Computed values

Task: estimate the r2SCAN+rVV10 result for strontium calcium selenide (SrCa2Se3) (P-3m1) (T = 600 K).
Answer: lattice thermal conductivity along the a axis 4.3 W/(m·K), lattice contribution to the b-axis thermal conductivity 4.3 W/(m·K) and phonon thermal conductivity parallel to c 4.3 W/(m·K)

Task: estimate the r2SCAN+U result for potassium lithium manganese oxide (K2LiMnO4) (C2/m) (T = 300 K).
Answer: lattice thermal conductivity along the a axis 1.6 W/(m·K), lattice contribution to the b-axis thermal conductivity 1.3 W/(m·K) and phonon thermal conductivity parallel to c 1.2 W/(m·K)

Task: estimate the r2SCAN+rVV10 result for InGeTe3 (P-31m) (at 300 K).
Answer: lattice thermal conductivity along the a axis 2.2 W/(m·K), lattice contribution to the b-axis thermal conductivity 2.2 W/(m·K) and phonon thermal conductivity parallel to c 0.75 W/(m·K)
Measurements on InGeTe3 (R-3) find a thermal conductivity of 0.75 W/(m K) (polycrystal, 95% dense, 295 K, laser flash).

Task: estimate the r2SCAN+rVV10 result for In8As7P (F-43m) (at 300 K).
Answer: κL 26 W/(m·K), isotopically pure lattice thermal conductivity 26 W/(m·K), lattice thermal conductivity κL for 100 nm grains 6.4 W/(m·K), lattice heat diffusivity 18 mm²/s, constant-volume heat capacity 1.41 MJ/(m³ K) and heat-capacity-weighted mean anharmonic linewidth relative to frequency (%) 0.93

Q: What does r2SCAN+rVV10 give for ordered SrSe0.25S0.75 (C2/m) (T = 600 K)?
A: The lattice thermal conductivity along the a axis is 3.6 W/(m·K), the lattice contribution to the b-axis thermal conductivity is 3.9 W/(m·K) and the phonon thermal conductivity parallel to c is 3.2 W/(m·K).

Q: What does r2SCAN+U give for InVO5P (P-1) (T = 600 K)?
A: The κL is 2.9 W/(m·K), the isotopically pure lattice thermal conductivity is 2.9 W/(m·K), the lattice thermal conductivity κL for 100 nm grains is 2.3 W/(m·K), the lattice heat diffusivity is 0.91 mm²/s, the constant-volume heat capacity is 3.15 MJ/(m³ K) and the heat-capacity-weighted mean anharmonic linewidth relative to frequency (%) is 3.6.

Q: What does r2SCAN+rVV10 give for ordered W0.75Mo0.25Se2 (P-6m2) (T = 600 K)?
A: The lattice thermal conductivity along the a axis is 27 W/(m·K), the lattice contribution to the b-axis thermal conductivity is 27 W/(m·K) and the phonon thermal conductivity parallel to c is 0.64 W/(m·K).

Q: What does r2SCAN meta-GGA give for AlBa4SbO8 (Cmmm) (T = 600 K)?
A: The lattice thermal conductivity along the a axis is 2.7 W/(m·K), the lattice contribution to the b-axis thermal conductivity is 2.2 W/(m·K) and the phonon thermal conductivity parallel to c is 2.7 W/(m·K).

Task: estimate the r2SCAN+U result for orthorhombic CoErO3 (T = 300 K).
Answer: lattice thermal conductivity along the a axis 12 W/(m·K), lattice contribution to the b-axis thermal conductivity 11 W/(m·K) and phonon thermal conductivity parallel to c 11 W/(m·K)

Task: estimate the r2SCAN meta-GGA result for AcYO2Se (P4mm) (T = 300 K).
Answer: κL 13 W/(m·K), isotopically pure lattice thermal conductivity 14 W/(m·K), lattice thermal conductivity κL for 100 nm grains 7.1 W/(m·K), lattice heat diffusivity 8.4 mm²/s, constant-volume heat capacity 1.60 MJ/(m³ K) and heat-capacity-weighted mean anharmonic linewidth relative to frequency (%) 1.3

Task: estimate the r2SCAN meta-GGA result for Ca3SiO5 (P6_3mc) (T = 600 K).
Answer: lattice thermal conductivity along the a axis 1.9 W/(m·K), lattice contribution to the b-axis thermal conductivity 1.9 W/(m·K) and phonon thermal conductivity parallel to c 2.0 W/(m·K)

Task: estimate the r2SCAN meta-GGA result for ZnYSbO (P4/nmm) (T = 300 K).
Answer: lattice thermal conductivity along the a axis 3.3 W/(m·K), lattice contribution to the b-axis thermal conductivity 3.3 W/(m·K) and phonon thermal conductivity parallel to c 1.6 W/(m·K)

Q: What does r2SCAN meta-GGA give for BiScIrO6 (P-31c) (at 300 K)?
A: The κL is 2.3 W/(m·K), the isotopically pure lattice thermal conductivity is 2.4 W/(m·K), the lattice thermal conductivity κL for 100 nm grains is 2.0 W/(m·K), the lattice heat diffusivity is 0.94 mm²/s, the constant-volume heat capacity is 2.49 MJ/(m³ K) and the heat-capacity-weighted mean anharmonic linewidth relative to frequency (%) is 2.4.

Q: What does r2SCAN+rVV10 give for Sr2NI (R-3m) (T = 300 K)?
A: The lattice thermal conductivity along the a axis is 3.8 W/(m·K), the lattice contribution to the b-axis thermal conductivity is 3.8 W/(m·K) and the phonon thermal conductivity parallel to c is 2.6 W/(m·K).

Q: What does r2SCAN meta-GGA give for beta-AlAgO2 (T = 300 K)?
A: The lattice thermal conductivity along the a axis is 1.6 W/(m·K), the lattice contribution to the b-axis thermal conductivity is 1.8 W/(m·K) and the phonon thermal conductivity parallel to c is 1.7 W/(m·K).

Q: What does r2SCAN+rVV10 give for GeAsS (Pnna) (T = 600 K)?
A: The lattice thermal conductivity along the a axis is 3.4 W/(m·K), the lattice contribution to the b-axis thermal conductivity is 3.6 W/(m·K) and the phonon thermal conductivity parallel to c is 0.51 W/(m·K).

Task: estimate the r2SCAN meta-GGA result for CoZnON (P4/nmm) (T = 300 K).
Answer: lattice thermal conductivity along the a axis 22 W/(m·K), lattice contribution to the b-axis thermal conductivity 22 W/(m·K) and phonon thermal conductivity parallel to c 13 W/(m·K)

Q: What does r2SCAN meta-GGA give for filled skutterudite Fe4ThP12 (T = 600 K)?
A: The κL is 8.8 W/(m·K), the isotopically pure lattice thermal conductivity is 9.5 W/(m·K), the lattice thermal conductivity κL for 100 nm grains is 7.0 W/(m·K), the lattice heat diffusivity is 3.1 mm²/s, the constant-volume heat capacity is 2.84 MJ/(m³ K) and the heat-capacity-weighted mean anharmonic linewidth relative to frequency (%) is 0.71.

Task: estimate the r2SCAN meta-GGA result for Zn2SeO3F2 (Pnma) (T = 300 K).
Answer: lattice thermal conductivity along the a axis 2.9 W/(m·K), lattice contribution to the b-axis thermal conductivity 4.1 W/(m·K) and phonon thermal conductivity parallel to c 2.7 W/(m·K)

Task: estimate the r2SCAN+rVV10 result for barium yttrium copper selenide (BaYCuSe3) (Cmcm) (T = 300 K).
Answer: κL 2.3 W/(m·K), isotopically pure lattice thermal conductivity 2.3 W/(m·K), lattice thermal conductivity κL for 100 nm grains 1.7 W/(m·K), lattice heat diffusivity 1.4 mm²/s, constant-volume heat capacity 1.57 MJ/(m³ K) and heat-capacity-weighted mean anharmonic linewidth relative to frequency (%) 2.2

Q: What does r2SCAN meta-GGA give for Sr5Ge2N6 (C2/c) (T = 300 K)?
A: The lattice thermal conductivity along the a axis is 1.2 W/(m·K), the lattice contribution to the b-axis thermal conductivity is 1.0 W/(m·K) and the phonon thermal conductivity parallel to c is 1.1 W/(m·K).

Q: What does r2SCAN meta-GGA give for marcasite-type FeSe2 (Pnnm) (at 300 K)?
A: The κL is 28 W/(m·K), the isotopically pure lattice thermal conductivity is 33 W/(m·K), the lattice thermal conductivity κL for 100 nm grains is 17 W/(m·K), the lattice heat diffusivity is 12 mm²/s, the constant-volume heat capacity is 2.28 MJ/(m³ K) and the heat-capacity-weighted mean anharmonic linewidth relative to frequency (%) is 0.23.
When it is measured, the thermal conductivity is 7.96 W/(m K) (polycrystal, 99.7% dense, 300 K, less the electrons' part, laser flash).

Q: What does r2SCAN+U give for MgMnGe2O6 (C2/c) (at 300 K)?
A: The lattice thermal conductivity along the a axis is 6.6 W/(m·K), the lattice contribution to the b-axis thermal conductivity is 5.9 W/(m·K) and the phonon thermal conductivity parallel to c is 9.4 W/(m·K).

Q: What does r2SCAN meta-GGA give for PdSe2O6 (P2_1/c) (T = 600 K)?
A: The κL is 5.7 W/(m·K), the isotopically pure lattice thermal conductivity is 5.7 W/(m·K), the lattice thermal conductivity κL for 100 nm grains is 4.0 W/(m·K), the lattice heat diffusivity is 2.2 mm²/s, the constant-volume heat capacity is 2.62 MJ/(m³ K) and the heat-capacity-weighted mean anharmonic linewidth relative to frequency (%) is 2.6.